According to DFT (PBE), CoGa2O4 (Imma) has a formation energy of -1.47 eV per atom.
At the r2SCAN meta-GGA level, CsGdZnTe₃ (Cmcm) shows an atomic volume of 37.4 Å3/atom. Experimentally, it has a volume of 35.98 Å³/atom (153 K, diffraction).
At the MS2 level, LuNiC₂ (Amm2) shows a unit-cell parameter a of 3.447 Å, a cell length b of 4.417 Å and a unit-cell parameter c of 5.973 Å. In the lab, it shows a = 3.447, b = 4.473, c = 5.979 Å (orthorhombic CeNiC2-type, Amm2 setting, powder XRD, on the paper's own axes).
At the PBE+D3 level, EuO (Fm-3m) shows a formation energy of -2.92 eV per atom. Experimentally, it has a formation enthalpy of -592 kJ/mol (298 K).
According to r2SCAN+D4, LaCoGe₃ (I4mm) has a total magnetic moment per atom of 0.00 μ_B/atom.
At the PBEsol-1/2 level, β-GaS (P63/mmc) (on the r2SCAN+rVV10 structure) shows a calculated minimum direct band gap of 2.61 eV. Experimentally, it has a smallest direct gap of 2.79 eV (powder, diffuse reflectance).
At the r2SCAN0 level, magnesium ferrite (MgFe₂O₄) (Imma) (remark: in the model cell's axes, which needn't be the real crystal's) shows an elastic stiffness constant C11 of 339 GPa, an elastic stiffness constant C12 of 111 GPa, an elastic stiffness constant C13 of 149 GPa, an elastic stiffness constant C33 of 291 GPa, an elastic stiffness constant C44 of 110 GPa and an elastic stiffness constant C66 of 67.9 GPa.
According to r2SCAN+D4, body-centered cubic rubidium has an atomic volume of 93.6 Å3/atom. Experimentally, it has a volume of 87.10 Å³/atom (5 K, diffraction).